| formula | symmetry | system | functional | remark | result | measured |
|---|---|---|---|---|---|---|
| WAs2 | I4/mmm | - | rev-vdW-DF2 | - | volume 19 Å³/atom | - |
| SiO2 | C2 | - | PBEsol | - | theoretical smallest direct gap 5.734 eV | SiO2 (P42/mnm): optical gap = 8.75 eV (single crystal, 290 K, optical absorption threshold) |
| Hf3Mo3C2N4 | P3m1 | - | r2SCAN | - | theoretical band gap 0.0 eV | - |
| MgSnSe2 | P4mm | - | rev-vdW-DF2 | without LO-TO splitting | highest zone-center phonon 282 cm-1 | - |
| ordered MoS0.5Te1.5 | P-3m1 | - | rev-vdW-DF2 | - | theoretical band gap 0.0 eV | - |
| Sc2Ge2Se5 | - | freestanding sheet, +1% biaxial strain in its plane | PBE | - | electron affinity 5.0 eV | - |
| RbGe2AsBr2 | P-6m2 | - | PET-OMat-S (machine-learned potential) | - | volume 29 Å³/atom | - |
| Mn2NiCd | P4/mmm | on the lattice of Mn2NiAg | PBE | - | density of states within about 0.2 eV of the Fermi level 0.839 states/eV per atom; mean Fermi velocity 3.217 10⁵ m/s; spin polarisation near the Fermi level -59.68 %; largest spin moment on one atom 3.469 μB | - |
| ordered WReS0.5Se3.5 | P3m1 | - | rev-vdW-DF2 | - | formation energy -0.4 eV/atom | - |
| rock-salt TlBr | - | - | r2SCAN | - | theoretical smallest direct gap 2.509 eV | TlBr (CsCl structure, Pm-3m): smallest direct gap = 3.02 eV (4.2 K, X6+ to X6-) |
| In2AlP3 | P3m1 | - | HSEsol | - | theoretical band gap 1.9 eV | - |
| hexagonal La2O3 | P-3m1 | +2.25% shear strain between [1-100] and [11-20] | PBEsol | - | lowest optical phonon at the zone centre (negative if imaginary) 103.6 cm⁻¹ | - |
| ordered Hf0.75Ti0.25Se2 | C2/m | - | r²SCAN+D3(BJ) | - | formation energy -1.5 eV/atom | - |
| ordered VW0.5Mo0.5S4 | P-6m2 | +1.5% biaxial strain in the (0001) plane | LDA | doubtful | energy relative to the unstrained cell 6.628 meV/atom; mean in-plane stress, positive in tension 4.142 GPa | - |
| α-Zr | P63/mmc | -1.2% biaxial strain in the (0001) plane | LDA | without LO-TO splitting | highest zone-center phonon 173 cm-1 | - |
| MoReSe4 | P-6m2 | - | LDA | doubtful: it includes the strain energy of another functional's geometry | formation energy -0.4 eV/atom | - |
| α-Si3N4 | P31c | -2.25% biaxial strain in the (0001) plane | GFN1-xTB (tight binding) | - | volume 11 Å³/atom | unstrained Si3N4 (P31c): volume = 10.49 Å³/atom (diffraction) |
| RhCo3 | Cmmm | - | PBE | - | density 9.752 g/cm³; mean distance to the nearest neighbour 2.558 Å; lattice constant a 5.135 Å; lattice constant b 7.189 Å; lattice constant c 2.580 Å; mean distance from the Rh site to its 12 nearest neighbours 2.563 Å | - |
| ScVNi2 | P4/mmm | - | SevenNet-l3i5 (machine-learned potential) | without LO-TO splitting | highest zone-center phonon 273 cm-1 | - |
| GeO2 | I-4m2 | - | LDA | - | volume 16 Å³/atom | GeO2 (P42/mnm): volume = 9.22 Å³/atom (diffraction) |
| WCu5 | R-3c | - | WC | - | density of states within about 0.4 eV of the Fermi level 0.694 states/eV per atom | - |
| B1 InN | - | - | LDA | without LO-TO splitting | highest zone-center phonon 295 cm-1 | InN (F-43m): highest zone-centre phonon = 457 cm⁻¹ (film, Raman scattering) |
| Ga3Al2NAs4 | R3m | - | PBE | - | density of states within about 0.2 eV of the Fermi level 0.073 states/eV per atom | - |
| Ba2AgAuAs2 | P-6m2 | - | MACE-MPA-0 (machine-learned potential) | without LO-TO splitting | highest zone-center phonon 156 cm-1 | - |